First-principles data

| Formula | Symmetry | Case | Method | Result | expt. |
|---|---|---|---|---|---|
| (1 0 0)-oriented SnCa2S4 surface | Pbam | slab thickness = 7.0 Å | PBEsol | CBM depth below vacuum 4.36 eV | - |
| PdMgF6 | R-3 | - | r2SCAN | average volume per atom 12.0 Å³ per atom | volume 12.06 Å³/atom (diffraction) |
| BaPt4In6 | I-42m | - | r2SCAN | electronic DOS in a window of about ±0.4 eV centered on the Fermi energy 0.337 states/eV per atom | - |
| Ni2CoFe2 | R-3m | - | EAM (force field) | lowest optical-branch frequency at the BZ center (negative for an imaginary mode) 69.04 1/cm | - |
| GaAlSSe2 | Cc | (010) surface, 11.5 Å film | PET-OMAD-S (machine-learned potential) | surface energy σ 0.36 J/m^2 | - |
| FrLuS2 | - | (11-20) film, about 8 Å thick (on the ordered crystal's own axes), with Rb for the outermost Fr | HSE06 | VBM depth below vacuum 4.95 eV | - |
| Zn4CdSe2Te3 | R3m | - | TM | theoretical band gap 0.44 eV | - |
| (1 0 0)-oriented ZrLaAs surface | P4/nmm | slab thickness = 10.4 Å | HSE06 | theoretical band gap 0.00 eV | - |